DFT results

Ni₂Ac₄Mg₂O₁₁N (space group Pm, #6), large pair separation
functional: DFT-r2SCAN
minimum distance between the two nitrogen atoms: 4.829 Å

Sc3CoIn (space group P63/mmc)
functional: DFT-PBEsol
enthalpy of formation: -0.35 eV per atom

MoVTi₂C₄ (space group R3m, #160)
functional: r²SCAN+SOC
near-Fermi-level density of states (DOS, window half-width ≈ 0.2 eV): 0.439 states/eV per atom

Si₅C₇ (space group Pmm2, #25), neutral Si-on-C antisite defect (site 6 of 7), 48-atom supercell
functional: r²SCAN-L
near-Fermi-level density of states (DOS, window half-width ≈ 0.4 eV): 0.112 states/eV per atom

ScLa₄Mg₃ (space group P4/mmm, #123), (110)-oriented surface, slab thickness = 13.7 Å
functional: r²SCAN+D3(BJ)-ATM
γ_surf: 0.98 J/m^2

HfFeP (space group Pnma), (100) surface, 12.4 Å film
functional: SevenNet-l3i5 (machine-learned potential)
γ_surf: 1.86 J/m^2

RhRuZrHf (space group F4̄3m, #216)
functional: MACE-MPA-0 (machine-learned potential)
G_Hill: 47.30 GPa
E_Hill: 130.3 GPa
elastic stiffness coefficient c11: 238.0 GPa
elastic stiffness coefficient c12: 146.4 GPa
elastic stiffness coefficient c44: 48.31 GPa
Poisson's ratio (Hill): 0.377

La6CN2 (space group P-1), (100) surface, 10.7 Å film
functional: DFT-PBEsol
average nearest-neighbor distance: 2.418 Å
geometric slab thickness excluding atomic radii: 9.482 Å
shortest nearest-neighbor distance: 2.236 Å

Ta5Ga2C3 (space group R-3m)
functional: r²SCAN+SOC
near-Fermi-level density of states (DOS, window half-width ≈ 0.4 eV): 0.259 states/eV per atom

Mg4CdZn3O8 (space group P3m1), neutral Zn-on-Mg antisite (site 4 of 4), 48-atom cell, from the pure elements
functional: DFT-PBEsol
defect formation enthalpy ΔHf: 2.34 eV

In₂AgNi (space group Imm2, #44), (100)-oriented surface, slab thickness = 8.8 Å
functional: r²SCAN+rVV10
γ_surf: 1.14 J/m^2

InZnRhZr (space group F4̄3m, #216), (110)-oriented surface, slab thickness = 9.1 Å
functional: DFT-HSE06
near-Fermi-level density of states (DOS, window half-width ≈ 0.2 eV): 0.498 states/eV per atom

InCd₂CuSe₄ (space group Cm, #8)
functional: HISS
calculated band gap: 1.08 eV
experimental value: InCd2CuSe4 (alloy, F-43m): band gap 1.05 eV

europous chloride (space group Pnma, #62), neutral missing Cl atom (12-fold site), 24-atom supercell
functional: TASK
net spin magnetic moment per cell: 57 μB
max. atomic spin moment ms: 6.683 μB

Ge (space group P-3m1), V substituting for Ge, 1 in 36
functional: r²SCAN+D3(BJ)
remark: doubtful: the moment doesn't fit the electron count, so bands are partly filled on this k-mesh
net spin magnetic moment per cell: 2.5 μB
max. atomic spin moment ms: 2.064 μB

GeSiS₃ (space group P2₁/c, #14)
functional: DFT-r2SCAN
reciprocal of the direction-averaged inverse hole effective mass: 3.402 m_e